Calculated properties

HISS predicts that trigonal CoNiW2P4 [P-3m1, no. 164] has a computed band gap of 0.00 eV.

rVV10 predicts that rhombohedral Ti2PS2 [R-3m, no. 166] has a density of states within about 0.2 eV of the Fermi level of 0.517 states/eV per atom, a shear modulus (Hill average) of 31.80 GPa, a Young's modulus (Hill average) of 80.06 GPa, an elastic constant C11 of 155.0 GPa, an elastic constant C12 of 41.38 GPa and an elastic constant C13 of 21.36 GPa.

r²SCAN predicts that Fe on the Zn site (site 3 of 4) in orthorhombic Zn6SSe5 [Pmm2, no. 25] (1 in every 24 substituted) has a lattice constant a of 3.970 Å, a lattice constant b of 11.92 Å, a lattice constant c of 5.626 Å, a mean distance from the doped site to its 4 nearest neighbours of 2.449 Å and a change in volume per atom of 0.061 %.

rev-vdW-DF2 gives a (10-10) slab of hexagonal Ca3AuSn3Ge2 [P-62m, no. 189] (film 19.6 angstroms in thickness) a work function of 3.26 eV.

r2SCAN0 predicts that monoclinic K2BiSbS2Se2 [Cm, no. 8] (remark: doubtful: it includes the strain energy of another functional's geometry) has an energy of mixing from KBiSSe and KSbSSe in the Cm structure of 3.271 meV/atom.

r²SCAN predicts that a neutral Sn interstitial in Zr3SnTe8 [P63mc] (24-atom cell) has a largest shift of a host atom of 0.697 Å.

r²SCAN predicts that a neutral Ta vacancy in Ta2Nb [I4/mmm] (27-atom cell) has a mean outward shift of the defect site's first shell of neighbours of -0.120 Å and a largest shift of a host atom of 0.135 Å.

r²SCAN predicts that a (001) slab of monoclinic KHgSe [C2/m, no. 12] (film 14.5 angstroms in thickness) has a mean distance to the nearest neighbour of 2.941 Å, a distance between the film's outermost nuclei of 11.67 Å and a shortest distance between two atoms of 2.749 Å.

MS1 gives neutral interstitial P in tetragonal Ag8P [I4/mmm, no. 139] (27 atoms per supercell) a density of states within about 0.4 eV of the Fermi level of 0.266 states/eV per atom.

PET-OMat-S (machine-learned potential) predicts that orthorhombic Ba2Si [Pnma, no. 62] has a volume of 39.1 Å³/atom.

PET-OMAD-S (machine-learned potential) gives a (110) slab of tetragonal Sc5Al3 [P4/mmm, no. 123] (film 8.8 angstroms in thickness) a surface energy of 1.25 J/m2.

GGA-PBEsol predicts that Ga substituting for Zn in Ca2ZnN2 [I4/mmm] (1 in 5) has a substitution energy of 0.18 eV.

HSE gives a neutral Ir antisite on the Pt site (site 2 of 3) in monoclinic IrPt3Ge4 [Pm, no. 6] (32-atom cell, chemical potentials of the pure elements) (remark: doubtful: it includes the strain energy of another functional's geometry) a formation energy of 0.10 eV.

HSE predicts that RbAuS2O8 [P-1] has a lattice constant a of 4.264 Å, a lattice constant b of 5.224 Å and a lattice constant c of 8.966 Å. In the lab, it shows a = 4.236, b = 4.975, c = 8.89 Å (single crystal, single-crystal diffraction, on the paper's own axes).

LDA predicts that hexagonal UPtAl [P-62m, no. 189] has a net magnetic moment of 0.64 μB/atom. As measured, it has a saturation moment per atom of 0.46 μB (magnetisation along the easy c axis).

MACE-MPA-0 (machine-learned potential) gives monoclinic Hg4Mg6S2TeSe7 [Pm, no. 6] a formation energy of -0.82 eV/atom.

vdW-DF-C09 predicts that a (0001)-oriented slab of MgFe6Ge4 (slab thickness of about 13 Å, surface indexed in the ordered cell) has a work function of 4.68 eV.

HSE gives a neutral H monovacancy (site 1 of 2) in monoclinic GeSH2 [Cm, no. 8] (36 atoms per supercell) (remark: doubtful) a computed widest gap near the Fermi level of 1.075 eV.

r²SCAN predicts that Mg on the Ge site in cubic Mn2CoGe [F-43m, no. 216] (1 in every 8 substituted) has a density of states within about 0.4 eV of the Fermi level of 0.402 states/eV per atom, a spin polarisation near the Fermi level of -8.16 %, a net spin moment of the cell of 69.99 μB and a largest spin moment on one atom of 3.830 μB.

GGA-PBEsol predicts that monoclinic SrSnGeO5 [C2/c, no. 15] has a computed widest gap near the Fermi level of 2.559 eV and a computed gap between filled and empty levels of 2.559 eV.

GGA-PBEsol gives tetragonal MnAu12Cu3 [P4/mmm, no. 123] a spin polarisation near the Fermi level of -12.25 % and a largest spin moment on one atom of 4.186 μB.

HSE predicts that trigonal Cs2SrMnBr6 [P-3m1, no. 164] has a computed widest gap near the Fermi level of 4.479 eV, a computed gap between filled and empty levels of 4.479 eV and a largest spin moment on one atom of 4.669 μB.

GGA-PBEsol predicts that a (010) slab of monoclinic Y2CrMnO6 [P2_1/c, no. 14] (film 8.5 angstroms in thickness) (remark: not the ground state) has a largest spin moment on one atom of 3.171 μB.

r²SCAN predicts that a (010) slab of orthorhombic SnSi3C [Imm2, no. 44] (film 5.6 angstroms in thickness) has a mean distance to the nearest neighbour of 2.154 Å, a distance between the film's outermost nuclei of 4.751 Å and a shortest distance between two atoms of 1.361 Å.

HSE predicts that tetragonal Mn3Co4Ga [I4/mmm, no. 139] has a density of states within about 0.2 eV of the Fermi level of 0.281 states/eV per atom, a spin polarisation near the Fermi level of -15.50 % and a largest spin moment on one atom of 3.642 μB.

r²SCAN gives Nb substituting for Ti in a sheet of TiS2 (1 in 12) a work function of 5.70 eV.

HSE predicts that SnSi3S6 [R3] (remark: doubtful: it includes the strain energy of another functional's geometry) has a formation energy of -0.31 eV/atom.

HISS predicts that a (0001) slab of hexagonal Mg4In3 [P6_3/m, no. 176] (film 7.9 angstroms in thickness) (remark: doubtful) has a density of states within about 0.2 eV of the Fermi level of 0.323 states/eV per atom.

PET-OMat-S (machine-learned potential) predicts that Co2AgAl [P3m1] has an elastic constant C44 of 49.33 GPa, a Poisson's ratio (Hill average) of 0.342, a longitudinal speed of sound in a polycrystal of 5.119 km/s, a transverse speed of sound in a polycrystal of 2.507 km/s and an elastic Debye temperature of 351.0 K.

r2SCAN-L gives a neutral Zr vacancy in ZrAuCu4 [F-43m] (24-atom cell) a density of states within about 0.4 eV of the Fermi level of 0.466 states/eV per atom.

PET-OMat-S (machine-learned potential) predicts that tetragonal CdHg2Zn2Se5 [I-4m2, no. 119] has a shear modulus (Hill average) of 18.64 GPa, a Young's modulus (Hill average) of 49.41 GPa, an elastic constant C11 of 76.39 GPa, an elastic constant C12 of 24.36 GPa, an elastic constant C13 of 40.00 GPa and an elastic constant C33 of 63.11 GPa.

HSE predicts that a (001) slab of orthorhombic YInO3 (film 10.9 angstroms in thickness) has a mean distance to the nearest neighbour of 2.147 Å, a distance between the film's outermost nuclei of 9.799 Å and a shortest distance between two atoms of 2.105 Å.